Computed values

PET-MAD-S 1.6 (machine-learned potential) run on ordered PbCdS₁.₅Te₀.₅ in Cm, No. 8 finished: minimum optical phonon frequency ω_min at the Γ point (imaginary modes negative) = 32.41 cm^-1
hybrid DFT (HSE06) run on Pd7Cu4In in P-1, neutral Pd vacancy (site 2 of 4), 24-atom cell finished: density of states within about 0.4 eV of the Fermi energy = 0.268 states/eV per atom
DFT-PBEsol run on Ca1 Se6 Sr5 in P-62m, No. 189 finished: E_f = -1.95 eV atom⁻¹
optB88-vdW run on ordered ZrPtGa₀.₅Al₀.₅ in P-6m2, No. 187, neutral Ga-on-Zr antisite defect, 36 atoms per supercell, pure elements as reference (remark: doubtful: it includes the strain energy of another functional's geometry) finished: defect formation energy = 1.44 eV
DFT-PBEsol run on F6 Sr1 Te1 in C2/m, No. 12 (remark: doubtful) finished: hole conductivity effective mass (directional harmonic mean) = 1.196 m0
MACE-MPA-0 (machine-learned potential) run on Ca1 Fe1 Mn1 Si2 in I-4m2, No. 119 finished: average volume per atom = 15.7 A^3/atom
DFT (r2SCAN) run on ordered Hf₀.₅Ti₁.₅Pd in P4mm, No. 99, neutral Hf-on-Ti antisite defect (site 1 of 3), 24-site supercell finished: density of states within about 0.4 eV of the Fermi energy = 0.678 states/eV per atom
hybrid DFT (HSE06) run on Co2 Se3 Ti1 in P2₁/m, No. 11, free-standing 2D crystal, thickness of 2 layers finished: valence band maximum below the vacuum level = 5.03 eV
hybrid DFT (HSE06) run on magnesium germanium arsenide in I-42d, No. 122, Pt substitutional on Ge, substituted fraction x = 1/8 (remark: doubtful) finished: calculated widest band gap in the vicinity of the Fermi level = 0.449 eV
DFT (LDA) run on In4SbTe3 in I4/mmm, (100) surface, 15.3 Å film finished: electron work function = 4.51 eV
DFT (r2SCAN) run on C1 Si5 Sn2 in Pm, No. 6 finished: cell length a = 6.614 Å, cell length b = 3.855 Å, c-axis lattice parameter = 6.830 Å
DFT (r2SCAN) run on Ir1 Pt1 in R-3m, No. 166 finished: calculated VBM–CBM gap = 0.00 eV
DFT (r2SCAN) run on Au1 Cu4 Gd1 in F-43m, No. 216, neutral C at an interstitial site, 24 atoms per supercell, pure elements as reference (remark: doubtful: it includes the strain energy of another functional's geometry) finished: defect formation energy = 2.69 eV
MS1 run on ordered Zr₀.₅Ti₁.₅N in Amm2, No. 38, (010)-oriented surface, slab thickness = 10.4 Å finished: electron work function = 3.55 eV
LAK run on alpha-germanium selenide finished: calculated widest band gap in the vicinity of the Fermi level = 1.174 eV, calculated highest occupied to lowest unoccupied eigenvalue gap = 1.174 eV [experiment: band gap 1.0 eV (single crystal, optical absorption)]
hybrid DFT (HSE06) run on chalcopyrite MgSiP2 in I-42d, Ag substituting for Mg, 1 in 10 finished: calculated widest band gap in the vicinity of the Fermi level = 1.417 eV, calculated highest occupied to lowest unoccupied eigenvalue gap = 0.000 eV [experiment: undoped MgSiP2 (chalcopyrite, I-42d): band gap 2.03 eV]
DFT (r2SCAN) run on ordered Cd₀.₅Hg₀.₅Se₀.₅Te₀.₅ in P3m1, No. 156, neutral Cu at an interstitial site, 48 atoms per supercell, pure elements as reference (remark: doubtful) finished: defect formation energy = 1.04 eV
hybrid DFT (HSE06) run on As1 Bi1 Te4 Tl2 in P2/m, No. 10, Sn substitutional on As, substituted fraction x = 1/4 finished: ΔE_sub = -0.61 eV
hybrid DFT (HSE06) run on F2 H1 Tl1 in I4/mcm, No. 140, (100)-oriented surface, slab thickness = 14.6 Å finished: surface energy γ = 0.12 J/m2
DFT (r2SCAN) run on Ag1 Ga2 Na1 Te4 in I-42m, No. 121 (remark: doubtful) finished: hole conductivity effective mass (directional harmonic mean) = 0.268 m0
DFT (r2SCAN) run on ordered Cd₀.₂₅Zn₀.₇₅S₀.₅Se₀.₅ in Cm, No. 8, (010)-oriented surface, slab thickness = 4.0 Å finished: electron affinity = 3.29 eV
LC-ωPBE run on FrCdCl3 in Pm-3m, neutral Cd vacancy, 40-atom cell finished: calculated widest band gap in the vicinity of the Fermi level = 4.853 eV, maximum local spin moment = 0.170 Bohr magnetons
hybrid DFT (HSE06) run on Ba1 Cr1 O4 Sr1 in P2₁/m, No. 11, (010)-oriented surface, slab thickness = 5.8 Å finished: maximum local spin moment = 1.604 Bohr magnetons
r2SCAN+D3(BJ)-ATM run on Ag1 O2 Sr1 in P4/mmm, No. 123, neutral H at an interstitial site, 32-site supercell finished: density of states within about 0.4 eV of the Fermi energy = 0.120 states/eV per atom
vdW-DF3-opt2 run on La4 Rh3 in I-43d, No. 220, neutral Rh vacancy defect, 28-site supercell (remark: doubtful: the average over energy may be far from the value at the Fermi level itself, and can even change the other way) finished: density of states within about 0.4 eV of the Fermi energy = 0.654 states/eV per atom
hybrid DFT (HSE06) run on CdAl4P4Se in R3m, S substituting for Se, 1 in 4 finished: calculated widest band gap in the vicinity of the Fermi level = 2.352 eV, calculated highest occupied to lowest unoccupied eigenvalue gap = 2.352 eV
hybrid DFT (HSE06) run on ordered Sc₀.₂In₀.₆Ga₀.₂N in R3m, No. 160, (11-20)-oriented surface, slab thickness = 3.4 Å finished: valence band maximum below the vacuum level = 5.32 eV
hybrid DFT (HSE06) run on ordered Pb₂CdS₁.₅Se₁.₅ in C2/m, No. 12, (010)-oriented surface, slab thickness = 6.2 Å (remark: doubtful: the k-points may have missed a band edge, or a crossing of bands) finished: valence band maximum below the vacuum level = 4.57 eV
SG4 run on Ga2 La1 Pd5 Y1 in P4/mmm, No. 123, Pb substitutional on Ga, substituted fraction x = 1/8 (remark: doubtful: it includes the strain energy of another functional's geometry) finished: ΔE_sub = 1.39 eV
DFT (r2SCAN) run on Cd1 Cs1 Li1 Te2 in I-4m2, No. 119 finished: conduction-band effective mass = 0.21 m0
DD-RSH-CAM+SOC run on hafnium trisulfide in P2₁/m, No. 11 finished: calculated widest band gap in the vicinity of the Fermi level = 2.241 eV, calculated highest occupied to lowest unoccupied eigenvalue gap = 2.241 eV [experiment: band gap 1.95 eV]
r2SCAN+D3(BJ)-ATM run on Li1 O3 Ru1 in Pnma, No. 62 finished: average volume per atom = 9.3 A^3/atom